Calculated properties

[DFT (PBEsol)] Al4CaSrO8 (F-43m): calculated Eg (direct) = 3.982 eV
[PBE0] GeSiO4 (I-4), in the unit cell of SnSiO4: calculated Eg (direct) = 6.958 eV
[HSEsol] RbKCd2As2 (P4mm): calculated Eg (direct) = 0.750 eV
[hybrid DFT (HSE06)] HgCd4Se5 (R3m), at a pressure of 2 GPa: calculated Eg (direct) = 1.017 eV
[vdW-DF2] AlInP2 (P-4m2), +1% (001) biaxial strain: calculated Eg (direct) = 1.041 eV [lab value: In0.5Al0.5P (zincblende random alloy, F-43m): smallest direct gap 2.6 eV (film, low-temperature optical absorption)]
[hybrid DFT (HSE06)] PtCdF6 (R-3): calculated Eg (direct) = 4.426 eV
[HISS] CdB2GeO6 (R-3): calculated Eg (direct) = 6.916 eV
[hybrid DFT (HSE06)] AlB3P2Sb2 (Cmm2), at 12 GPa (remark: doubtful): calculated Eg (direct) = 0.353 eV
[hybrid DFT (HSE06)] In2GaAlO6 (P-6m2), +1.6% biaxial strain in the (0001) plane: calculated Eg (direct) = 3.713 eV
[HISS+SOC] stannite-type ZnCu2SiTe4, -1.2% (100) biaxial strain: calculated Eg (direct) = 1.286 eV, energy difference ΔE with respect to the unstrained lattice = 1.897 meV per atom, average in-plane stress (σxx + σyy)/2 (tensile > 0) = -0.960 GPa [lab value: unstrained ZnCu2SiTe4 (stannite, I-42m): band gap 1.47 eV (300 K, direct)]
[hybrid DFT (HSE06)] InBNP (P3m1): calculated Eg (direct) = 0.725 eV
[B1WC] OsRbCsO2F4 (Cm), +3% (001) biaxial strain: calculated Eg (direct) = 2.959 eV
[hybrid DFT (HSE06)] Ca3Ta2O8 (C2/m), on the lattice of Ca3V2O8: calculated Eg (direct) = 5.920 eV
[hybrid DFT (HSE06)] RhAg2CsF6 (R-3), under uniaxial strain of +1.6% in the [11-20] direction: calculated Eg (direct) = 4.049 eV
[B3PW91] Al3GaSbAs3 (P3m1): calculated Eg (direct) = 1.088 eV
[AM05] CuNbO3 (C2/m), -1.5% biaxial strain in the (100) plane: calculated Eg (direct) = 1.140 eV [lab value: unstrained CuNbO3 (C2/m): smallest direct gap 2.09 eV (powder, diffuse reflectance)]